First-principles data

With HSE, we obtain for Ge2 Hf1 O8 Zr1 (space group No. 38) a calculated minimum direct band gap of 2.631 eV.
Calculations on Ge3 N8 Si1 Sn2 (space group No. 6) with HSE06@PBE yield a calculated minimum direct band gap of 2.831 eV.
Calculations on Cd1 F1 P1 Sr1 (space group No. 129) with r²SCAN yield a calculated minimum direct band gap of 1.710 eV.
Calculations on ordered Si2.5Ge0.5N4 (space group No. 6) (uniaxial [100] strain of -3%) with HSE06@PBE yield a calculated minimum direct band gap of 5.609 eV.
Calculations on PbPSe3 (space group P21/c) (on the lattice of SnPSe3) with GGA-PBEsol yield a calculated minimum direct band gap of 1.715 eV.
Calculations on tin dioxide (space group No. 122) with r2SCANh yield a calculated minimum direct band gap of 3.670 eV. Experiment gives SnO2 (rutile, P42/mnm) a band gap of 3.7 eV (0 K).
Calculations on Mo1 Si6 W2 (space group No. 21) (-3% (010) biaxial strain, out-of-plane dimension fixed) with HSE03 (remark: doubtful: the gap is so narrow that the bands may be crossed or inverted) yield a calculated minimum direct band gap of 0.708 eV.
With PBE0, we obtain for TiO2 (space group P42/nmc) (on the lattice of HfO2) a calculated minimum direct band gap of 4.308 eV. Experimentally, unstrained TiO2 (anatase, I41/amd) has a smallest direct gap of 3.98 eV (experiment quoted from earlier work).